Computed values

At the rVV10 level, tetragonal FeMnSe2 (P-4m2) (remark: doubtful: the run may have ended in a false, metastable or unconverged electronic or spin state) shows a lowest zone-center optical phonon frequency (negative if imaginary) of 91.90 cm^-1. According to GGA-PBEsol, tetragonal Cs2POF5 (I4mm) has a Voigt–Reuss–Hill shear modulus of 6.71 GPa, a VRH-averaged elastic modulus E of 17.99 GPa, an elastic constant C11 of 27.10 GPa, an elastic constant C12 of 14.37 GPa and an elastic constant C13 of 14.53 GPa. At the HSE06 level, tetragonal cupric oxide (CuO) (P42/mmc) (using the AgO cell parameters) shows a lowest zone-center optical phonon frequency (negative if imaginary) of 104.1 cm^-1. At the r²SCAN level, rhombohedral AlGa2B2Sb5 (R3m) shows a lattice parameter a of 4.095 Å, a lattice constant c of 50.76 Å, a crystallographic density D_x of 5.385 g/cm³ and an average nearest-neighbor distance of 2.445 Å. At the GGA-PBEsol level, cubic Mg3HgTe4 (P-43m) shows an E_f of -0.65 eV per atom. At the rigid-ion Morse (force field) level, calcium metagermanate perovskite (Pnma) shows a V/N of 10.5 Å³/atom. Experiment gives it a volume of 10.32 Å³/atom (diffraction). According to SevenNet-l3i5 (machine-learned potential), tetragonal Zn4Cu3Ti (P4/mmm) (remark: doubtful: it relaxed to a cell whose proportions differ from the given one's by over 8%) has an E_f of -0.11 eV per atom. According to TPSS, FeSi (Pm-3m) (-2% biaxial strain in the (110) plane) has a V/N of 10.0 Å³/atom.